Computed values

Q: What does SCAN+rVV10 give for CaAg6Si2 (P4/mmm)?
A: The density of electronic states g(E) within roughly 0.2 eV on either side of the Fermi level is 0.268 states/eV per atom.

Task: estimate the GGA-PBEsol result for Sr2SnAs2 (Immm).
Answer: ΔEf -0.86 eV atom⁻¹

Task: estimate the MACE-MPA-0 (machine-learned potential) result for Nb4B2SnSe (P-6m2).
Answer: polycrystalline shear modulus in the Voigt-Reuss-Hill approximation 80.64 GPa, Hill Young's modulus EH 203.6 GPa, C11 238.5 GPa, C12 65.35 GPa, C13 107.8 GPa and C33 257.4 GPa

Q: What does RPA@r²SCAN give for WMoRuCo (Pmm2)?
A: The ΔEf is 0.13 eV atom⁻¹.

Task: estimate the PET-OMat-S (machine-learned potential) result for Ir5RhCo10 (C222).
Answer: V/N 12.2 A^3/atom

Q: What does r²SCAN+rVV10 give for MoGe3S4Se4 (P3m1)?
A: The V/N is 20.9 A^3/atom.

Q: What does r²SCAN+D3(BJ) give for BeCdGeO4 (I-4)?
A: The V/N is 11.9 A^3/atom.

Q: What does r²SCAN give for Zr5BSn3 (P63/mcm) (+0.5% uniaxial strain along [1-100])?
A: The density of electronic states g(E) within roughly 0.4 eV on either side of the Fermi level is 0.550 states/eV per atom, the energy relative to the unstrained structure is 0.321 meV per atom and the σ_uniaxial (tensile > 0) is 1.014 GPa.

Task: estimate the r²SCAN result for NbTa5Mo6 (Immm) (at 6 GPa).
Answer: unit-cell edge length a 4.511 Å, b-axis length 6.378 Å, lattice parameter c 13.54 Å, mass per unit volume 13.41 g/cc, average nearest-neighbour interatomic distance 2.760 Å and minimum first-shell distance around Nb 2.760 Å

Task: estimate the r²SCAN result for Ta3Sb4 (I4/mmm).
Answer: density of electronic states g(E) within roughly 0.2 eV on either side of the Fermi level 0.412 states/eV per atom

Task: estimate the M06-HF result for BaCu2Se2 (Pnma) (+1.5% biaxial strain in the (001) plane).
Answer: calculated minimum direct band gap 7.030 eV and median energy of optical excitations 11.49 eV
Measurements on unstrained BaCu2Se2 (Pnma) find a band gap of 1.8 eV (powder, 295 K, diffuse reflectance).

Task: estimate the SG4 result for Nb3CoBi (P21/m).
Answer: density of electronic states g(E) within roughly 0.2 eV on either side of the Fermi level 0.757 states/eV per atom

Task: estimate the PET-OMat-S (machine-learned potential) result for PtCoNi2Si8 (R-3m) (at 6 GPa).
Answer: V/N 13.4 A^3/atom

Q: What does GGA-PBEsol give for Ag3Sb2 (Ibam) (remark: without LO-TO splitting)?
A: The highest optical phonon frequency at Γ is 181 cm^-1.

Task: estimate the HSE result for Sc2S3 (Fddd) (at 1.5 GPa) (remark: doubtful).
Answer: average electron effective mass 0.43 m₀

Q: What does PET-OMat-S (machine-learned potential) give for PdPtAu7 (P-31m)?
A: The C44 is 16.52 GPa, the polycrystalline Poisson's ratio ν (Hill average) is 0.438, the longitudinal wave velocity of the polycrystalline aggregate is 3.129 km s⁻¹, the vt (polycrystal) is 1.036 km s⁻¹ and the Debye temperature ΘD from the average sound velocity is 135.7 K.

Task: estimate the EAM (force field) result for TaW8 (I4/mmm).
Answer: K0 293 GPa

Q: What does r²SCAN+rVV10 give for YMnC (P42/mmc) (remark: not the ground state)?
A: The ΔEf is -0.37 eV atom⁻¹.

Q: What does vdW-DF-cx give for ZrIrNiSn (R3m) (+1.2% uniaxial strain along [11-20])?
A: The density of electronic states g(E) within roughly 0.2 eV on either side of the Fermi level is 0.771 states/eV per atom and the Fermi-surface average of vF is 3.004 10⁵ m/s.

Q: What does EAM (force field) give for FePt2Ni (I4/mmm)?
A: The wavenumber of the lowest-lying optical phonon at the Brillouin zone centre (negative if imaginary) is 90.93 cm^-1.

Task: estimate the HSE result for La2RhPdB2N2 (P-4m2) (remark: without LO-TO splitting).
Answer: highest optical phonon frequency at Γ 1049 cm^-1

Q: What does r²SCAN give for YTaO4 (Cmc21)?
A: The mass per unit volume is 7.026 g/cc, the average nearest-neighbour interatomic distance is 1.999 Å, the unit-cell edge length a is 3.853 Å, the b-axis length is 15.13 Å, the lattice parameter c is 5.414 Å and the mean bond length between the Y site and its 7 nearest neighbours is 2.386 Å.
Measurements on YTaO4 (phase not stated) find a density of 7.5 g/cm³ (Nb-activated phosphor).

Q: What does r²SCAN+SOC give for IrCo3 (Pm-3m) (on the lattice of IrPd3) (remark: doubtful)?
A: The density of electronic states g(E) within roughly 0.2 eV on either side of the Fermi level is 0.862 states/eV per atom.

Q: What does MACE-MPA-0 (machine-learned potential) give for PdCo3SiGe3 (Cm) (-1.6% biaxial strain in the (100) plane)?
A: The V/N is 13.6 A^3/atom.

Task: estimate the r²SCAN result for Sc8AlInBi2N4 (Imm2).
Answer: density of electronic states g(E) within roughly 0.4 eV on either side of the Fermi level 0.459 states/eV per atom

Q: What does GGA-PBEsol give for gamma-CsPbI3 (+0.75% biaxial strain in the (001) plane)?
A: The calculated bandgap energy is 2.36 eV.

Q: What does LDA give for CaSn2Te3 (P-3m1) (+2% biaxial strain in the (0001) plane)?
A: The V/N is 31.3 A^3/atom.

Task: estimate the MACE-MPA-0 (machine-learned potential) result for Y2Si2S7 (C2/m).
Answer: K0 54 GPa

Q: What does optB88-vdW give for Y2O2Te (I4/mmm) (+2% biaxial strain in the (110) plane) (remark: doubtful)?
A: The average electron effective mass is 1.89 m₀.

Q: What does HSE give for Cd6S2SeTe3 (P3m1) (+2% uniaxial strain along [0001])?
A: The V/N is 31.1 A^3/atom.

Q: What does MACE-MPA-0+D3(BJ) (machine-learned potential) give for In2Si4O11 (P-1)?
A: The wavenumber of the lowest-lying optical phonon at the Brillouin zone centre (negative if imaginary) is -229.0 cm^-1.

Q: What does r²SCAN+D3(BJ) give for Pt2S3 (R-3m) (at 3 GPa)?
A: The unit-cell edge length a is 3.558 Å, the lattice parameter c is 46.35 Å, the mass per unit volume is 9.537 g/cc, the average nearest-neighbour interatomic distance is 2.347 Å, the minimum first-shell distance around S is 2.299 Å and the longest S bond length in the first coordination shell is 2.386 Å.